| compound | space group | system | functional | remark | result | measured |
|---|---|---|---|---|---|---|
| Sr2HfZrO6 | P4/mmm | at 5 GPa | r2SCAN | doubtful | harmonic average of the effective mass of holes over crystal directions 1.247 m0 | - |
| KNbO3 | P4mm | uniaxial strain ∥ [110]: -2.25%, transverse dimensions constant | GW (G0W0 from PBE) | - | calculated Eg (direct) 3.740 eV | - |
| CrAsP3 | C2/c | - | PBE | - | unit-cell parameter a 5.303 Å; unit cell dimension b 10.92 Å; c-axis length 11.07 Å; β angle of the conventional unit cell 96.70 deg | - |
| In6P5As | Cm | [001] axis strained uniaxially by +1% | PET-MAD-S 1.6 (machine-learned potential) | - | mean atomic volume 26.3 Å3/atom | - |
| Rb4TiPtBr12 | P-3m1 | biaxial ε∥ = +1.6%, (0001) plane | PBEsol | - | lattice strain perpendicular to the (0001) planes -0.370 % | - |
| Ag3Ni3Sn2 | P-4m2 | - | MACE-MPA-0 (machine-learned potential) | - | mean atomic volume 15.9 Å3/atom | - |
| SiO2 | P6222 | +0.75% uniaxial strain along [1-100] | r2SCAN+D3(BJ) | - | mean atomic volume 13.6 Å3/atom | unstrained SiO2 (P6222): volume 13.23 Å³/atom (diffraction) |
| Cu2Se | Pn-3m | at 1.5 GPa | PBEsol | doubtful | harmonic average of the effective mass of holes over crystal directions 0.632 m0 | Cu2Se (phase not stated) at ambient pressure: hole mass 0.5 m_e (300 K) |